First-principles data

LiN2 (P63/mmc) by r2SCAN+rVV10 => volume 10 Å³/atom
Nb<sub>2</sub>CdPb<sub>3</sub>O<sub>9</sub> (#8) by DFT (r2SCAN) => volume 15 Å³/atom
PbVTiC (#164) by DFT (PBEsol) => volume 15 Å³/atom
Al<sub>6</sub>PtTh (#123) by DFT (r2SCAN) => volume 19 Å³/atom
ordered ZnTe<sub>0.75</sub>S<sub>0.25</sub> (#31) by HSEsol => volume 26 Å³/atom
Nb<sub>3</sub>HfC<sub>4</sub> (#12) by DFT (r2SCAN) => volume 12 Å³/atom
AlMg<sub>2</sub>AgS<sub>4</sub> (#121) by HSE06+D3 => volume 21 Å³/atom
TaAgCs<sub>2</sub>S<sub>4</sub> (#70) by r2SCAN+rVV10 => volume 32 Å³/atom [measured: volume = 32.40 Å³/atom (diffraction)]
SnTiO<sub>4</sub> (#65) by r2SCAN+U => volume 11 Å³/atom
Rh2ErB2C (I4/mmm, No. 139) by DFT (PBEsol) => volume 12 Å³/atom
In<sub>3</sub>Se<sub>2</sub> (#166) by rev-vdW-DF2 => volume 27 Å³/atom
Pt<sub>2</sub>HfCa (#123) by DFT (r2SCAN) => volume 20 Å³/atom